{"compound": "PbCdSn2S4", "space_group": "I4/mmm, #139", "method": "SevenNet-0 (machine-learned potential)", "frequency of the lowest Γ-point optical mode (negative values denote imaginary frequencies) [cm-1]": -126.5}
{"compound": "MgPb3S4", "space_group": "C2/m, #12", "system": "+2% biaxial strain in the (001) plane", "method": "AK13", "orientationally averaged effective hole mass (harmonic average) [m_e]": 0.363}
{"compound": "Mn2AlGa", "space_group": "P4/mmm", "method": "DFT-r2SCAN", "net magnetization [Bohr magnetons per atom]": 1.33}
{"compound": "Cs2FeF6", "space_group": "P-3m1, #164", "system": "spins alternating (0001) planes", "method": "DFT-PBEsol", "max. atomic spin moment m_s [μ_B]": 3.445, "ΔE relative to the FM-initialized calculation [meV per Fe atom]": -101.0}
{"compound": "FeCoB2", "space_group": "Imma, #74", "method": "MACE-MPA-0 (machine-learned potential)", "frequency of the lowest Γ-point optical mode (negative values denote imaginary frequencies) [cm-1]": 170.7}
{"compound": "C6H6INO", "space_group": "P21, #4", "system": "at 0.5 GPa", "method": "r²SCAN+D3(BJ)", "calculated bandgap energy [eV]": 3.47}
{"compound": "Fe2InSi", "space_group": "P4/mmm, #123", "system": "spins ferromagnetic", "method": "TM", "volume [Å³/atom]": 12.7}
{"compound": "Bi2As2Se3Te3", "space_group": "R3m, #160", "method": "DFT-HSE06", "calculated direct band gap [eV]": 0.611}
{"compound": "Ti2Ir5Mn", "space_group": "Amm2, #38", "method": "PET-OMat-S (machine-learned potential)", "ΔH_f [eV/atom]": -0.62}
{"compound": "MgRhCo2C", "space_group": "P4/mmm, #123", "system": "+2.25% biaxial strain in the (001) plane", "method": "DFT (LDA)", "calculated bandgap energy [eV]": 0.00}
{"compound": "TiIr", "space_group": "Pm-3m, #221", "system": "at 12 GPa", "method": "AM05", "near-Fermi-level density of states (DOS, window half-width ≈ 0.2 eV) [states/eV per atom]": 1.642}
{"compound": "1T-PdSe2", "method": "DFT-HSE06", "volume [Å³/atom]": 20.3, "observed": "PdSe2 (Pbca): volume 21.20 Å³/atom (diffraction)"}
{"compound": "CuNi", "space_group": "Pmma, #51", "method": "DFT-r2SCAN", "ΔH_f [eV/atom]": 0.09}
{"compound": "Cu2HgSnSTe3", "space_group": "Cm, #8", "method": "DFT-HSE06", "remark": "doubtful", "calculated bandgap energy [eV]": 0.39}
{"compound": "Pb3Zn4Te7", "space_group": "Cm, #8", "method": "DFT-PBEsol", "ΔH_f [eV/atom]": -0.24}
{"compound": "MgSc2SnO6", "space_group": "R3, #146", "method": "QSGW", "calculated direct band gap [eV]": 6.943}